DFT results

compound, symmetry, case, theory, remark, average volume per atom [Å³ per atom], observed
Sr2ZnP2, Ibam, -, PET-OMat-S (machine-learned potential), -, 25.4, -
PbAl2ZrO6, I-42m, 20 GPa, DFT-r2SCAN, -, 9.5, -
MnFeO3, R3c, -, SevenNet-0 (machine-learned potential), not the ground state, 10.6, -
In, Im-3m, -1% uniaxial strain along [111], SevenNet-l3i5 (machine-learned potential), -, 27.8, unstrained In (I4/mmm): volume 26.14 Å³/atom (diffraction)
MoP (molybdenum monophosphide), P-6m2, under biaxial strain of -2% in the (0001) plane, DFT-PBEsol, -, 13.8, unstrained MoP (P-6m2): volume 14.35 Å³/atom (diffraction)
HfTiO4 (hafnium titanate), P-4m2, -, DFT-PBEsol, -, 10.3, -
Bi2RuAlO6, R-3, -, SevenNet-l3i5 (machine-learned potential), -, 11.9, -
HfSSe, P3m1, -, DFT (LDA), -, 22.0, -
α-aluminium trifluoride, -, -, DFT-PBEsol, -, 11.0, volume 10.90 Å³/atom (diffraction)
Ta3Mo3N4, P4mm, -, DFT-r2SCAN, -, 11.6, -
Mo2SeTe3, P3m1, +2% uniaxial strain along [11-20], DFT (LDA), -, 23.7, -
Zr2NiZnGe2, Immm, -, DFT-PBE, -, 16.8, -
TaVNb2O10, P1, -, DFT-PBE, -, 13.8, -
TaV2CN2, Amm2, under biaxial strain of -1.6% in the (001) plane, DFT-PBE, -, 9.4, -
NbNi3, Pmmn, -, PET-MAD-S 1.6 (machine-learned potential), -, 12.1, volume 12.32 Å³/atom (diffraction)
Cd2SeTe, Pmmn, -, r2SCAN+rVV10, -, 25.4, -
Ga3Al3N5P, P3m1, -, DFT-PBEsol, -, 12.3, -
Si2CGe, P-4m2, -2% uniaxial strain along [100], DFT-PBE, -, 15.2, -
Na2H3CO4F, P2_1/m, -, SevenNet-0 (machine-learned potential), -, 10.4, -
Si5C3Ge2, R3m, -, DFT-PBE, -, 15.1, -
LaRh3, R-3m, 12 GPa, PET-OMat-S (machine-learned potential), -, 17.1, LaRh3 (R-3m) at ambient pressure: volume 18.06 Å³/atom (diffraction)
Sc2PdIn, F-43m, -, DFT-r2SCAN, -, 19.4, -
Ge3Si3N8, P-6, -, DFT-PBE, -, 11.6, -
MnP-type nickel monosilicide, -, under biaxial strain of +2.4% in the (100) plane, DFT-PBE, -, 12.6, unstrained NiSi (Pnma): volume 12.10 Å³/atom (diffraction)